Calculated properties

| Formula | Symmetry | Case | Theory | Remark | Result | measured |
|---|---|---|---|---|---|---|
| lithium cobalt hafnium fluoride (LiCoHf2F11) | #12 | - | PBE+U | - | magnetic moment 0.20 μB per atom | - |
| hafnium vanadium oxide (HfVO4) | #7 | -0.75% biaxial strain parallel to (010) | SevenNet-0 (machine-learned potential) | - | volume 10.9 Å³ per atom | - |
| Al2CO | #187 | under an applied pressure of 6 GPa | GGA-PBEsol | without LO-TO splitting | highest zone-center phonon 782 cm⁻¹ | - |
| hafnium titanium aluminum nitride (Hf2Ti2AlN3) | #164 | +1.5% biaxial strain parallel to (0001) | GGA-PBEsol | - | volume 12.5 Å³ per atom | - |
| ZnSnN2 | P-6m2 | - | r2SCAN+D3(BJ)-ATM | - | formation energy 0.71 eV per atom | - |
| tantalum oxide (Ta2O5) | #59 | -0.5% biaxial strain parallel to (010) | MACE-MPA-0+D3(BJ) (machine-learned potential) | doubtful | volume 14.0 Å³ per atom | unstrained Ta2O5 (Pmmm): volume = 12.73 Å³/atom (diffraction) |
| tungsten sulfide (WS2) | #164 | under an applied pressure of 3 GPa | r2SCAN+rVV10 | - | density of states within about 0.2 eV of the Fermi level 0.353 states/eV per atom; mean Fermi velocity 4.745 10⁵ m/s | - |
| CuBaGaF6 | P312 | - | PET-MAD-S 1.6 (machine-learned potential) | - | formation energy -2.95 eV per atom | - |
| YAlSi2O7 | #12 | - | HSE | - | calculated smallest direct gap 6.629 eV | - |
| MoReS2Se2 | #187 | +3.6% biaxial strain parallel to (0001) | DFT-LDA | - | calculated band gap 0.00 eV | - |
| titanium niobium aluminum carbide (TiNbAlC) | #187 | - | GGA-PBEsol | without LO-TO splitting | highest zone-center phonon 659 cm⁻¹ | - |
| rock-salt SiC | Fm-3m | - | GGA-PBE | - | density of states within about 0.2 eV of the Fermi level 0.151 states/eV per atom; mean Fermi velocity 5.056 10⁵ m/s; energy relative to the R3m structure 743.0 meV/atom | - |